LuSeF (P4/nmm) by HSE06 → calculated band gap 1.96 eV
zincblende ZnS, start: r²SCAN by GW (G0W0 from r2SCAN) → calculated band gap 3.75 eV [experiment: band gap = 3.54 eV (zincblende, 300 K, direct)]
Sr2Sb2Te (I4/mmm, No. 139) by r²SCAN → density 5.38 g/cm³, energy above competing phases 99 meV/atom, cohesive energy 3.39 eV/atom, states at Fermi level 0.20 per eV per atom
MgLi2SiSe4 (Pc, No. 7) by HSE06 → calculated least direct gap 3.81 eV
K2NaGaP2 (Ibam) by DD-r2SCANH with spin-orbit coupling → excess of the least direct gap over the band gap by DD-r2SCANH 0.09 eV
Ru5Hf3B2 (P4/mbm, No. 127), NSP calculation by r²SCAN → volume 13.9 Å³ per atom
Re2Nb (I4/mmm, No. 139) by r²SCAN → net moment 0.00 μB per atom
ThTe2 (P-3m1, No. 164) by HSE06 → calculated band gap 1.91 eV
PdCs2Sb2 (P4/mmm, No. 123) by r²SCAN → net moment 0.00 μB per atom
Cd3RhNa (P-3m1, No. 164) by r2SCAN+rVV10 → volume 21.9 Å³ per atom
GdCs3I2Cl4 (C2/c, No. 15) by PBE → energy of formation -1.99 eV per atom
ilmenite-type MgSiO3 by r²SCAN → electronic permittivity by r2SCAN 3.00 [experiment: MgSiO3 (Pbca): electronic permittivity = 2.76 (along a, 60 K, polarised infrared reflectance)]
ZnCrSe2 (I-42d) by r²SCAN → energy of formation -0.64 eV per atom
L21 SnCo2Sc by PBEsol+DMFT at 600 K with a fixed double counting → magnetic ions' share of the states at the poorer edge of the gap by DMFT, taken as 0 if there is no gap or a wide band sets it 0.0 %
W2K3Cl9 (P6_3/m, No. 176) by r²SCAN → volume 26.2 Å³ per atom [experiment: volume = 25.86 Å³/atom (diffraction)]
NiTa2O6 (P42/mnm) by r2SCAN+U (remark: the magnetic order is undecided) → largest atomic moment 1.72 μB, magnetisation 0.23 T, lead of parallel spins over the best other order 0.0 meV per magnetic atom [experiment: ordered moment = 1.93 μB (tri-rutile, for Ni, 2 K, neutron powder diffraction)]